Computed values

[DFT (PBEsol)] InGa₂N₂As (space group Imm2): volume per atom = 16 A^3/atom
[Stillinger-Weber (force field)] CdHgZn₆S₈ (space group P3m1): volume per atom = 21 A^3/atom
[PBEsol+D3(BJ)] orthorhombic SiS2 (space group Ibam), +3% uniaxial strain along [100] (remark: doubtful: it relaxed to a cell whose proportions differ from the given one's by over 8%): volume per atom = 22 A^3/atom [expt.: unstrained SiS2 (Ibam): volume 24.96 Å³/atom (diffraction)]
[DFT (r2SCAN)] LiInS₂ (lithium indium disulfide) (space group R3̄m): volume per atom = 19 A^3/atom [expt.: LiInS2 (Pna21): volume 22.43 Å³/atom (diffraction)]
[hybrid DFT (HSE06)] Pd₄AuSn (space group C2/m), under uniaxial strain of -1.5% in the [001] direction: volume per atom = 16 A^3/atom
[DFT (LDA)] TiIrGe (space group F4̄3m): volume per atom = 17 A^3/atom
[MACE-MPA-0 (machine-learned potential)] ZrIr₂Zn (space group P4/mmm): volume per atom = 16 A^3/atom
[hybrid DFT (HSE06)] InCuSe₂ (space group R3̄m): volume per atom = 27 A^3/atom [expt.: InCuSe2 (I-42d): volume 24.30 Å³/atom (293 K, diffraction)]
[DFT (LDA)] Hf₄GeSi (space group I422): volume per atom = 18 A^3/atom
[DFT (PBEsol)] Si5CGe4 (space group I-4m2), at 3 GPa: volume per atom = 18 A^3/atom
[DFT (r2SCAN)] In₄GaP₃Sb₂ (space group R3m): volume per atom = 28 A^3/atom
[r2SCAN+SOC] Zr₂AgAl₃ (space group R3̄m): volume per atom = 18 A^3/atom
[DFT (PBEsol)] ZnCuAg₄ (space group C2/m): volume per atom = 15 A^3/atom
[optPBE-vdW] Y₂GaAg (space group Fm3̄m): volume per atom = 24 A^3/atom
[HISS] VSb₂ (vanadium diantimonide) (space group I4/mcm), (110) in-plane biaxial strain of -3%: volume per atom = 18 A^3/atom [expt.: unstrained VSb2 (I4/mcm): volume 20.18 Å³/atom (293 K, diffraction)]
[DFT (PBEsol)] MnFe₂Si (space group Fm3̄m), (110) in-plane biaxial strain of -0.8%: volume per atom = 10 A^3/atom [expt.: unstrained MnFe2Si (Fm-3m): volume 10.92 Å³/atom (diffraction)]